Computed values

Q: What does r2SCAN meta-GGA give for indium-site magnesium in InGa2As3 (C2221) (1 out of 4)?
A: The a-axis lattice constant is 5.810 Å, the unit cell dimension b is 17.40 Å, the c lattice constant is 5.787 Å, the average bond length at the dopant site (4 nearest neighbors) is 2.570 Å and the relative change in volume per atom is -0.635 %.

Q: What does r2SCAN meta-GGA give for silver-site gold (site 2 of 3) in Pd3Ag5 (Cmmm) (1 out of 20)?
A: The density of electronic states g(E) within roughly 0.4 eV on either side of the Fermi level is 0.351 states/eV per atom.

Q: What does PBEsol+DMFT give for CoNiInSb (Pmma)?
A: The largest local d moment surviving at long times in the paramagnet is 0.591 Bohr magnetons and the highest instantaneous on-site magnetic moment of the d electrons is 1.479 Bohr magnetons.

Task: estimate the HSE06 hybrid DFT result for Ti2Ag (I4/mmm).
Answer: density of electronic states g(E) within roughly 0.4 eV on either side of the Fermi level 0.451 states/eV per atom

Q: What does DFT-LDA give for the (010) facet of Ag3BrI2 (Imm2) (13.5 Å thick film)?
A: The electron affinity χ is 4.52 eV.

Q: What does r2SCAN+SOC give for the (001) surface of LaPb (I41/amd) (22.1 Å film) (remark: doubtful: it includes the strain energy of another functional's geometry)?
A: The γ_surf is 0.51 J/m^2.

Task: estimate the DFT (PBEsol) result for MgZnGa2Al2O8 (Imm2).
Answer: E_form -2.49 eV atom⁻¹

Q: What does DFT (PBEsol) give for As substituting for Pb (6-fold site) in Pb3O4 (P42/mbc) (1 in 12)?
A: The computed largest Eg near the Fermi energy is 0.584 eV and the computed HOMO-LUMO energy gap ΔEHL is 0.000 eV.
In the lab, undoped Pb3O4 (P42/mbc) shows a band gap of 2.1 eV (powder, optical).